First-principles data

Ba$_2$BiTaO$_6$ in R$\bar{3}$ by vdW-DF-C09 → volume per atom 15.7 Å3/atom
ScTi$_6$V in P$\bar{6}$m2 by DFT-PBE → volume per atom 17.5 Å3/atom
MnSe (manganese selenide) in P6$_3$/mmc by DFT (LDA) → volume per atom 17.3 Å3/atom; vs experiment: MnSe (P63mc): volume = 24.70 Å³/atom (diffraction)
ordered Ta$_{0.5}$Nb$_{0.5}$N in Imm2 by PET-MAD-S 1.6+D3(BJ) (machine-learned potential) → volume per atom 10.7 Å3/atom
Ru2NF2Cl in Pmmm by SevenNet-0 (machine-learned potential) (remark: doubtful: it relaxed to a cell whose proportions differ from the given one's by over 8%) → volume per atom 14.3 Å3/atom
high quartz (silica), under an applied pressure of 6 GPa by rigid-ion Morse (force field) → volume per atom 13.3 Å3/atom; vs experiment: SiO2 (P6222) at ambient pressure: volume = 13.23 Å³/atom (diffraction)
barium monoferrite (BaFe$_2$S$_4$) by MACE-MPA-0 (machine-learned potential) → volume per atom 20.7 Å3/atom
Ru$_8$CuAl$_7$ in I4/mmm by PET-OMat-S (machine-learned potential) → volume per atom 13.5 Å3/atom
Hf$_2$Si$_3$C$_5$ in R3m, biaxial ε$_∥$ = +2%, (0001) plane by DFT-PBE → volume per atom 13.1 Å3/atom
hexagonal-diamond germanium in P6$_3$/mmc by GFN1-xTB (tight binding) → volume per atom 24.4 Å3/atom; vs experiment: Ge (Fd-3m): volume = 22.63 Å³/atom (diffraction)
δ-TaN in Fm-3m by DFT-PBEsol → volume per atom 10.5 Å3/atom; vs experiment: TaN (P6/mmm): volume = 11.28 Å³/atom (diffraction)
Cd$_4$Hg$_2$SeS$_5$ in P3m1, biaxial ε$_∥$ = +4.5%, (11$\bar{2}$0) plane by PET-OMAD-S+D3(BJ) (machine-learned potential) → volume per atom 25.7 Å3/atom
tetragonal yttrium dicarbide in I4/mmm by MACE-MPA-0 (machine-learned potential) → volume per atom 14.0 Å3/atom; vs experiment: volume = 13.95 Å³/atom (diffraction)
rutile VO2 in P42/mnm by DFT-PBEsol → volume per atom 9.6 Å3/atom; vs experiment: volume = 9.77 Å³/atom (diffraction)
Cr2TeO6 in P42/mnm by PBE+U → volume per atom 10.9 Å3/atom; vs experiment: volume = 10.35 Å³/atom (diffraction)
MnFe4Pt2Ni3 in Pm, +1% uniaxial strain along [010] by DFT-PBE → volume per atom 12.7 Å3/atom
ScCoSi in Pnma by MACE-MPA-0 (machine-learned potential) → volume per atom 14.6 Å3/atom
Ag4CuAl5 in P-6m2 by MACE-MPA-0 (machine-learned potential) → volume per atom 16.2 Å3/atom
GeSb2SeTe3 in Imm2 by DFT-PBEsol → volume per atom 30.0 Å3/atom
SnO2 in P42/nmc, at 2 GPa by MACE-MPA-0+D3(BJ) (machine-learned potential) → volume per atom 11.3 Å3/atom; vs experiment: SnO2 (P42/mnm) at ambient pressure: volume = 11.92 Å³/atom (diffraction)
In2Ga3AlP6 in Cm, +1.5% uniaxial strain along [010] by PET-OMAD-S (machine-learned potential) → volume per atom 22.0 Å3/atom
FeNiZnPb in P4mm by DFT-PBEsol → volume per atom 15.1 Å3/atom
Ti4C3 in R-3m by GFN1-xTB (tight binding) (remark: doubtful: it relaxed to a cell whose proportions differ from the given one's by over 8%) → volume per atom 12.5 Å3/atom
ZnHfO$_3$ in R3c by DFT-PBEsol → volume per atom 11.4 Å3/atom